Calculated properties

Compound & Space group & System & Method & Remark & Mean atomic volume [Å³/atom] & experimental value \\
\hline
Cs2SnBrClI4 & I4mm & +3% biaxial strain in the (001) plane & DFT (LDA) & - & 36.4 & - \\
cubic Cd$_3$ZnO$_4$ & P$\bar{4}$3m & - & DFT (LDA) & - & 14.5 & - \\
SiO2 & P6222 & -1% biaxial strain in the (0001) plane & DFT-PBEsol & - & 13.7 & unstrained SiO2 (P6222): volume = 13.23 Å³/atom (diffraction) \\
tetragonal TiHfSr$_2$O$_6$ & I4/m & - & DFT-PBEsol & - & 12.6 & - \\
monoclinic Ga$_2$Al$_2$P$_3$As & Pm & uniaxial [100] strain of -1.6% & PET-OMAD-S (machine-learned potential) & - & 20.7 & - \\
rhombohedral AlCu$_6$Pt & R$\bar{3}$m & - & DFT (LDA) & - & 11.9 & - \\
tetragonal PbAlNa & P4/nmm & - & SevenNet-l3i5 (machine-learned potential) & - & 27.1 & - \\
Li3Ag & Fm-3m & - & PW91 & - & 16.9 & - \\
monoclinic NiRu$_3$Si$_4$ & Pm & -1.2% isotropic strain within the (100) plane & DFT-PBEsol & - & 12.8 & - \\
AuSb4 & Ccce & - & PET-MAD-S 1.6 (machine-learned potential) & doubtful: it relaxed to a cell whose proportions differ from the given one's by over 8% & 27.0 & - \\
monoclinic Ta$_2$ScLaO$_8$ & Cm & uniaxial [001] strain of +1.5% & SevenNet-0 (machine-learned potential) & - & 14.0 & - \\
cubic ZnMg$_3$O$_4$ & Pm$\bar{3}$m & under an applied pressure of 15 GPa & rigid-ion Morse (force field) & - & 8.8 & - \\
Zr3SnO8 & I-42m & - & CHGNet 0.3.0 (machine-learned potential) & - & 11.8 & - \\
tetragonal Al$_2$GaMn$_2$Ge & P4mm & +0.8% isotropic strain within the (001) plane & DFT-PBE & - & 15.3 & - \\
Al3Ga2N3Sb2 & R3m & - & DFT-PBE & - & 17.2 & - \\
monoclinic Al$_3$InN$_4$ & Pm & - & PET-MAD-S 1.6 (machine-learned potential) & - & 11.6 & - \\